Simulation summary

WPBr [R3m], isolated sheet, 3 layers; LDA (remark: doubtful); vacuum work function 5.79 eV
NiSi [Pmmn], (100) surface, 8.9 Å film; r2SCAN; vacuum work function 4.84 eV; vs experimental value: NiSi (Pnma): work function = 4.82 eV
bcc Fe, (110) facet, 16.0 Å film; PBE; vacuum work function 4.77 eV; vs experimental value: work function = 5.05 eV (bcc, single crystal, (110) face)
Ag$_{2}$In [R3m], (11$\bar{2}$0) facet, 9.1 Å film; revPBE+D3(BJ); vacuum work function 3.90 eV
2H-Au, (0001) facet, 12.2 Å film; PBE (remark: doubtful: the k-mesh, or the interpolation on it, may be too coarse); vacuum work function 5.35 eV; vs experimental value: Au (Fm-3m): work function = 5.3 eV (approximate value)
Ta2NbP3 [Amm2], (010) surface, 8.2 Å film; r2SCAN (remark: doubtful: the cell's symmetry or starting geometry may have kept it from a lower structure); vacuum work function 4.12 eV
Se [Pbam], (110) facet, 18.1 Å film; PBEsol; vacuum work function 4.97 eV; vs experimental value: Se (phase not stated): work function = 5.9 eV (clean surface in vacuum)
4H(b)-TaSe$_{2}$, isolated sheet, 1 layer; PBE+D3(BJ); vacuum work function 4.64 eV
WTe$_{2}$ [Pmn2$_{1}$], isolated sheet, 1 layer; PBE+D3(BJ); vacuum work function 4.34 eV; vs experimental value: WTe2 (Pmn21): work function = 4.9 eV ((001) face, laser ARPES)
VSnSe$_{4}$ [C2/m], isolated sheet, 2 layers; PBE+D3(BJ); vacuum work function 5.40 eV
CdAl [R$\bar{3}$m], (10$\bar{1}$0) facet, 3.4 Å film; PBEsol+D3(BJ); vacuum work function 4.27 eV
Ru2Al3, (001) film, about 7 Å thick; PBEsol; vacuum work function 3.43 eV
NiCu$_{6}$ [C2/m], (100) facet, 12.4 Å film; PBEsol; vacuum work function 4.72 eV
TiNiSi$_{2}$ [Pmn2$_{1}$], (100) facet, 5.7 Å film; revPBE; vacuum work function 4.31 eV
B2 CoFe [Pm$\bar{3}$m], (110) facet, 8.0 Å film; WC; vacuum work function 4.74 eV
PtPd$_{5}$Si$_{3}$ [Amm2], (010) facet, 11.1 Å film; PBEsol; vacuum work function 4.78 eV
SnSi$_{2}$ [I4$_{1}$/amd], (110) facet, 8.7 Å film; r2SCAN; vacuum work function 4.78 eV
FeCoB2 [Pmc21], (010) surface, 3.9 Å film; PBE; vacuum work function 4.57 eV
RuRh$_{2}$Co$_{2}$ [I4/mmm], (110) facet, 7.5 Å film; PBEsol; vacuum work function 5.02 eV
Sr3Fe2O5 [Immm], (010) surface, 3.8 Å film; PBEsol; vacuum work function 2.45 eV
PtNiGeSi [P21/m], (010) surface, 7.2 Å film; PBEsol; vacuum work function 4.80 eV
ZrNi, (010) film, about 10 Å thick, with Hf for the outermost Zr; PBEsol; vacuum work function 3.91 eV
SrPd$_{2}$Ge$_{2}$ [I4/mmm], (100) facet, 4.4 Å film; r2SCAN; vacuum work function 3.71 eV
ordered Ga$_{0.6}$Al$_{0.4}$Sb [Imm2], (100) facet, 6.5 Å film; PBEsol (remark: doubtful); vacuum work function 4.71 eV